{"compound": "Ga6B", "space_group": "C2/m", "method": "r2SCAN meta-GGA", "ρ [g/cm3]": 5.50, "energy above the lowest-energy combination of other phases [meV atom⁻¹]": 80, "cohesive energy [eV/atom]": 3.24, "N(E_F) [per eV per atom]": 0.28}
{"compound": "La6CoIn2", "space_group": "I4/mmm", "system": "(31-1) facet, NM calculation", "method": "r2SCAN meta-GGA", "remark": "perhaps lowered by a distortion", "specific surface energy [J/m^2]": 0.73}
{"compound": "antifluorite potassium oxide", "space_group": "Fm-3m", "method": "r2SCAN meta-GGA", "formation energy [eV/atom]": -1.17, "experimental value": "formation enthalpy = -86.4 kcal/mol, or -1.25 eV/atom (anti-fluorite, 298 K)"}
{"compound": "Ni4BiAs3", "space_group": "Cmcm", "method": "r2SCAN meta-GGA", "ρ [g/cm3]": 9.01, "energy above the lowest-energy combination of other phases [meV atom⁻¹]": 87, "cohesive energy [eV/atom]": 3.87, "N(E_F) [per eV per atom]": 0.54}
{"compound": "Ni2BeSi", "space_group": "P21", "system": "double counting: fixed, bands: pbesol, kelvin: 600", "method": "PBEsol+DMFT at 600 K with a fixed double counting, paramagnetic", "energy gap from paramagnetic DMFT [eV]": 0.0, "DMFT quasiparticle mass enhancement m*/m_b": 1.18, "γ per formula unit (DMFT) [mJ/(mol K²)]": 3.1, "largest screened local moment along one axis from paramagnetic DMFT [μ_B]": 0.03, "largest equal-time local moment ⟨m_z²⟩^(1/2) from dynamical mean-field theory (DMFT) [μ_B]": 0.95}
{"compound": "As2Se3 (arsenic triselenide)", "space_group": "C2/m", "method": "r2SCAN+D4", "formation energy [eV/atom]": -0.11, "experimental value": "As2Se3 (P21/c): formation enthalpy = -85.9 kJ/mol (at 298 K, by fluorine combustion calorimetry)"}
{"compound": "CsK6NaGe4Si4", "space_group": "Pbca", "method": "r2SCAN meta-GGA", "cell volume per atom [A^3/atom]": 32.5}
{"compound": "Sc2SnTe5", "space_group": "I4/mmm", "method": "r2SCAN+rVV10", "formation energy [eV/atom]": -0.75}
{"compound": "Ag2Ta2Se5", "space_group": "P-1", "method": "r2SCAN+rVV10", "theoretical electronic band gap [eV]": 0.00}
{"compound": "SiPN3", "space_group": "P2_1", "method": "r2SCAN+rVV10", "cell volume per atom [A^3/atom]": 11.1}
{"compound": "Fe3Mo2F15", "space_group": "C2/m", "method": "r2SCAN+U", "ρ [g/cm3]": 3.13}
{"compound": "PdSi6", "space_group": "P-3m1", "method": "r2SCAN meta-GGA", "cell volume per atom [A^3/atom]": 19.3}
{"compound": "Sc6O5", "space_group": "C2/m", "method": "r2SCAN meta-GGA", "ρ [g/cm3]": 4.37, "energy above the lowest-energy combination of other phases [meV atom⁻¹]": 72, "cohesive energy [eV/atom]": 6.34, "N(E_F) [per eV per atom]": 0.47}
{"compound": "MnGeS3", "space_group": "C222_1", "method": "r2SCAN+rVV10", "theoretical direct band gap [eV]": 2.35}
{"compound": "CoNiB", "space_group": "Ima2", "method": "r2SCAN meta-GGA", "ρ [g/cm3]": 8.29, "energy above the lowest-energy combination of other phases [meV atom⁻¹]": 47, "cohesive energy [eV/atom]": 5.38, "N(E_F) [per eV per atom]": 0.51}
{"compound": "AgBi2Te4", "space_group": "P-1", "method": "r2SCAN+rVV10", "formation energy [eV/atom]": -0.18}